Calculated properties

Within r2SCAN+D3(BJ), wurtzite gallium nitride (space group P63mc) (remark: doubtful: it includes the strain energy of another functional's geometry) is found to have an enthalpy of formation of -0.66 eV atom⁻¹. Measurements on it find a formation enthalpy of -160 kJ/mol. Within DFT-PBE, NaNbO3 (space group R3c) (remark: doubtful: it includes the strain energy of another functional's geometry) is found to have an enthalpy of formation of -2.53 eV atom⁻¹. In the lab, NaNbO3 (orthorhombic perovskite, Pbcm) shows a formation enthalpy of -1299 kJ/mol (powder, 298 K, oxide melt solution calorimetry with thermochemical cycle). Within DFT-PBEsol, ThSb (thorium monoantimonide) (space group Pm-3m) is found to have an enthalpy of formation of -0.86 eV atom⁻¹. Within MACE-MPA-0 (machine-learned potential), rhombohedral perovskite BiAlO3 is found to have an enthalpy of formation of -2.23 eV atom⁻¹. Within MACE-MPA-0 (machine-learned potential), HfZr2Ti3N6 (space group Cm) is found to have an enthalpy of formation of -1.74 eV atom⁻¹. Within PET-MAD-S 1.6 (machine-learned potential), Au3Se2 (space group P-421m) is found to have an enthalpy of formation of 0.15 eV atom⁻¹. Nb2Cd3Sb4 (space group P-43m) was studied in DFT (LDA) (remark: doubtful: it includes the strain energy of another functional's geometry), where its enthalpy of formation equals 0.38 eV atom⁻¹. Within PBE+U, Cs2Na2VO4 (space group C2/m) is found to have an enthalpy of formation of -1.81 eV atom⁻¹. CuAl3 (space group Pm-3m) was studied in PBE+D3(BJ), where its enthalpy of formation equals -0.03 eV atom⁻¹. Within revPBE, VO2 (space group I41/amd) (remark: doubtful: it includes the strain energy of another functional's geometry) is found to have an enthalpy of formation of -2.19 eV atom⁻¹. As measured, VO2 (distorted TiO2 type, P21/c) has a formation enthalpy of -718 kJ/mol, or -2.48 eV/atom. Within PET-MAD-S 1.6 (machine-learned potential), Ti3SiSe8 (space group C2/m) is found to have an enthalpy of formation of -0.90 eV atom⁻¹. Within SCAN, AlWN2 (space group P-3m1) (remark: doubtful: it includes the strain energy of another functional's geometry) is found to have an enthalpy of formation of -0.67 eV atom⁻¹. Within PET-OMat-S (machine-learned potential), Nb3VWC5 (space group R3m) is found to have an enthalpy of formation of -0.34 eV atom⁻¹. YAg2AlH8 (space group I-4) was studied in PET-MAD-S 1.6 (machine-learned potential), where its enthalpy of formation equals -0.03 eV atom⁻¹. ReMoO6 (space group P4/mmm) was studied in DFT-PBEsol (remark: doubtful), where its enthalpy of formation equals -1.82 eV atom⁻¹. W2MoO9 (space group Cmmm) was studied in DFT-PBEsol, where its enthalpy of formation equals -2.11 eV atom⁻¹. SbAlNP (space group R3m) was studied in DFT (LDA), where its enthalpy of formation equals -0.37 eV atom⁻¹. TaNb2N3 (space group I4/mmm) was studied in PET-OMat-S (machine-learned potential), where its enthalpy of formation equals -0.94 eV atom⁻¹. Within PBE+D2, NbMo (space group Pm-3m) is found to have an enthalpy of formation of -0.13 eV atom⁻¹. Within rev-vdW-DF2, B6N5P (space group P-6m2) is found to have an enthalpy of formation of -0.57 eV atom⁻¹. Within DFT-PBE, Ta7Co3B8 (space group P6/mmm) is found to have an enthalpy of formation of -0.69 eV atom⁻¹. Fe2GeO (space group Cmmm) was studied in SCAN (remark: doubtful: it includes the strain energy of another functional's geometry), where its enthalpy of formation equals -0.37 eV atom⁻¹. Within PET-OMat-S (machine-learned potential), Ga3Al3PAs5 (space group P3m1) is found to have an enthalpy of formation of -0.41 eV atom⁻¹. CuGaS2 (copper gallium sulfide) (space group P63/mmc) was studied in MS2, where its enthalpy of formation equals -0.37 eV atom⁻¹. Within vdW-DF-cx, Pb2BiTaO6 (space group R-3) is found to have an enthalpy of formation of -2.00 eV atom⁻¹. NbTa5C6 (space group P-3m1) was studied in PET-OMAD-S (machine-learned potential), where its enthalpy of formation equals -0.68 eV atom⁻¹. Within DFT-PBE, Pt2ZnAg (space group P4/mmm) is found to have an enthalpy of formation of -0.22 eV atom⁻¹. Within MACE-MPA-0 (machine-learned potential), Li2SrMgAsPO8 (space group P3) is found to have an enthalpy of formation of -2.49 eV atom⁻¹. RuCu2Co3 (space group P3m1) was studied in DFT-PBE, where its enthalpy of formation equals 0.12 eV atom⁻¹. Within DFT-PBE, EuGe2-type calcium disilicide is found to have an enthalpy of formation of -0.36 eV atom⁻¹. Measurements on CaSi2 (R-3m) find a formation enthalpy of -151 kJ/mol. Au3AgSn4 (space group Pmma) was studied in DFT-PBE (remark: doubtful: it includes the strain energy of another functional's geometry), where its enthalpy of formation equals -0.11 eV atom⁻¹. Within AM05, SrAu4CTe (space group R3m) is found to have an enthalpy of formation of 0.35 eV atom⁻¹.